Calculated properties

* Cd$_{2}$S$_{3}$Te$_{3}$Zn$_{4}$ [No. 8], +2% biaxial strain in the (001) plane: r2SCAN meta-GGA unit cell dimension a 14.12 angstrom, unit-cell edge length b 4.264 angstrom, cell parameter along the c axis 11.57 angstrom, ρ$_{calc}$ 5.099 g/cm3, average nearest-neighbor distance 2.472 angstrom, d$_{min}$(Te–first shell) 2.608 angstrom
* CGeLi$_{4}$O$_{6}$ [No. 5], at 16 GPa: r2SCAN meta-GGA unit cell dimension a 9.123 angstrom, unit-cell edge length b 5.138 angstrom, cell parameter along the c axis 5.219 angstrom, ρ$_{calc}$ 3.493 g/cm3, average nearest-neighbor distance 1.598 angstrom, d$_{min}$(O–first shell) 1.251 angstrom
* LaO$_{6}$SbSc$_{2}$ [No. 155]: DFT (PBE) unit cell dimension a 5.757 angstrom, cell parameter along the c axis 13.97 angstrom, ρ$_{calc}$ 5.550 g/cm3, average nearest-neighbor distance 2.143 angstrom
* MgZnO2 [P4/mmm], +2% biaxial strain in the (001) plane: DFT (PBE) unit cell dimension a 3.101 angstrom, cell parameter along the c axis 4.216 angstrom, ρ$_{calc}$ 4.984 g/cm3, average nearest-neighbor distance 2.108 angstrom, d$_{min}$(Mg–first shell) 2.108 angstrom, longest center-to-vertex distance in the Mg coordination polyhedron 2.193 angstrom
* AsO$_{4}$P [No. 62]: r²SCAN+D3(BJ) unit cell dimension a 8.304 angstrom, unit-cell edge length b 5.034 angstrom, cell parameter along the c axis 7.116 angstrom, ρ$_{calc}$ 3.793 g/cm3, average nearest-neighbor distance 1.576 angstrom, d$_{min}$(P–first shell) 1.478 angstrom [observed: a = 8.431, b = 5.023, c = 7.204 Å (diffraction, on the paper's own axes)]
* siegenite (CoNi$_{2}$S$_{4}$): DFT (PBEsol) unit cell dimension a 9.240 angstrom, ρ$_{calc}$ 5.128 g/cm3, average nearest-neighbor distance 2.144 angstrom, d$_{min}$(Co–first shell) 2.100 angstrom, longest center-to-vertex distance in the Co coordination polyhedron 2.100 angstrom [observed: a = 9.424 Å (X-ray and neutron powder diffraction)]
* N$_{2}$NbZr [No. 187]: DFT (PBE) unit cell dimension a 3.070 angstrom, cell parameter along the c axis 5.572 angstrom, ρ$_{calc}$ 7.748 g/cm3, average nearest-neighbor distance 2.236 angstrom, d$_{min}$(Zr–first shell) 2.292 angstrom, longest center-to-vertex distance in the Zr coordination polyhedron 2.292 angstrom
* zinc silicon nitride [No. 160], at 10 GPa: r2SCAN meta-GGA unit cell dimension a 3.004 angstrom, cell parameter along the c axis 15.31 angstrom, ρ$_{calc}$ 5.059 g/cm3, average nearest-neighbor distance 1.753 angstrom, d$_{min}$(Si–first shell) 1.629 angstrom, longest center-to-vertex distance in the Si coordination polyhedron 1.629 angstrom
* As$_{17}$La$_{6}$Ni$_{6}$ [No. 217]: DFT (PBE) unit cell dimension a 10.66 angstrom
* SnSSe, sheet: DFT-LDA unit cell dimension a 3.691 angstrom, unit-cell edge length b 6.377 angstrom, average nearest-neighbor distance 2.592 angstrom, distance between the outermost atomic planes 3.197 angstrom
* Rb2FeAs2O7 [Cc]: PBE+U unit cell dimension a 7.424 angstrom, unit-cell edge length b 13.85 angstrom, cell parameter along the c axis 10.29 angstrom, interaxial angle β in the conventional cell 110.0 degrees
* AlAsIn$_{3}$P$_{3}$ [No. 39], +1% uniaxial strain along [010]: DFT (PBEsol) unit cell dimension a 8.239 angstrom, unit-cell edge length b 8.302 angstrom, cell parameter along the c axis 11.55 angstrom, ρ$_{calc}$ 4.535 g/cm3, average nearest-neighbor distance 2.452 angstrom, d$_{min}$(In–first shell) 2.541 angstrom
* GeO$_{7}$SiY$_{2}$ [No. 8], +2% biaxial strain in the (001) plane: DFT (PBEsol) unit cell dimension a 7.053 angstrom, unit-cell edge length b 9.223 angstrom, cell parameter along the c axis 4.744 angstrom, ρ$_{calc}$ 4.306 g/cm3, average nearest-neighbor distance 1.789 angstrom, d$_{min}$(O–first shell) 1.647 angstrom
* Sc2Ge2Te5 [P-3m1], -4.5% uniaxial strain along [1-100]: rev-vdW-DF2 unit cell dimension a 4.041 angstrom, cell parameter along the c axis 17.28 angstrom, ρ$_{calc}$ 5.775 g/cm3, average nearest-neighbor distance 2.884 angstrom, d$_{min}$(Te–first shell) 2.816 angstrom, longest center-to-vertex distance in the Te coordination polyhedron 3.067 angstrom
* Cd$_{2}$SeTe [No. 160]: r2SCAN meta-GGA unit cell dimension a 4.490 angstrom, cell parameter along the c axis 22.00 angstrom, ρ$_{calc}$ 5.596 g/cm3, average nearest-neighbor distance 2.704 angstrom
* LaMnZn2 [P4/mmm]: DFT (PBEsol) unit cell dimension a 3.197 angstrom, cell parameter along the c axis 7.170 angstrom, ρ$_{calc}$ 7.357 g/cm3, average nearest-neighbor distance 2.762 angstrom, d$_{min}$(La–first shell) 3.197 angstrom, longest center-to-vertex distance in the La coordination polyhedron 3.585 angstrom
* delafossite copper indium oxide [No. 166], +1% biaxial strain in the (10-10) plane: DFT (PBEsol) unit cell dimension a 3.293 angstrom, cell parameter along the c axis 17.48 angstrom, ρ$_{calc}$ 6.319 g/cm3, average nearest-neighbor distance 1.923 angstrom, d$_{min}$(O–first shell) 1.837 angstrom, longest center-to-vertex distance in the O coordination polyhedron 1.837 angstrom [observed: unstrained CuInO2 (R-3m): a = 3.292, c = 17.388 Å (diffraction)]
* NaLiS2 [P63/mmc], -3% biaxial strain in the (0001) plane: DFT (PBEsol) unit cell dimension a 4.009 angstrom, cell parameter along the c axis 10.49 angstrom, ρ$_{calc}$ 2.139 g/cm3, average nearest-neighbor distance 2.396 angstrom, d$_{min}$(Li–first shell) 2.546 angstrom, longest center-to-vertex distance in the Li coordination polyhedron 2.546 angstrom
* MoTeO6 [Pmn21], +1% biaxial strain in the (010) plane: rev-vdW-DF2 unit cell dimension a 3.818 angstrom, unit-cell edge length b 13.39 angstrom, cell parameter along the c axis 3.847 angstrom, ρ$_{calc}$ 5.394 g/cm3, average nearest-neighbor distance 1.847 angstrom, d$_{min}$(Te–first shell) 1.829 angstrom
* HfPtSe$_{3}$Te [No. 156], -2% biaxial strain in the (0001) plane: PBE+D3(BJ) unit cell dimension a 3.716 angstrom, cell parameter along the c axis 11.60 angstrom, ρ$_{calc}$ 8.839 g/cm3, average nearest-neighbor distance 2.617 angstrom, d$_{min}$(Te–first shell) 2.620 angstrom, longest center-to-vertex distance in the Te coordination polyhedron 2.620 angstrom
* tetragonal tungsten(VI) oxide [No. 130]: DFT (PBE) unit cell dimension a 5.340 angstrom, cell parameter along the c axis 7.970 angstrom, ρ$_{calc}$ 6.775 g/cm3 [observed: a = 5.288, c = 7.863 Å (diffraction); WO3 (P21/c): density = 7.16 g/cm³ (specific gravity)]
* Al$_{6}$NbTa [No. 12]: DFT (PBEsol) unit cell dimension a 9.354 angstrom, unit-cell edge length b 11.48 angstrom, cell parameter along the c axis 7.656 angstrom, ρ$_{calc}$ 5.789 g/cm3, average nearest-neighbor distance 2.704 angstrom, interaxial angle β in the conventional cell 114.2 degrees
* Fe$_{7}$Mn$_{4}$TmV [No. 44]: DFT (PBE) unit cell dimension a 4.603 angstrom, unit-cell edge length b 8.339 angstrom, cell parameter along the c axis 8.374 angstrom
* MnFe3 [C2/m], -0.75% uniaxial strain along [100]: DFT-LDA unit cell dimension a 7.894 angstrom, unit-cell edge length b 2.397 angstrom, cell parameter along the c axis 4.160 angstrom, ρ$_{calc}$ 9.526 g/cm3, average nearest-neighbor distance 2.381 angstrom, d$_{min}$(Fe–first shell) 2.380 angstrom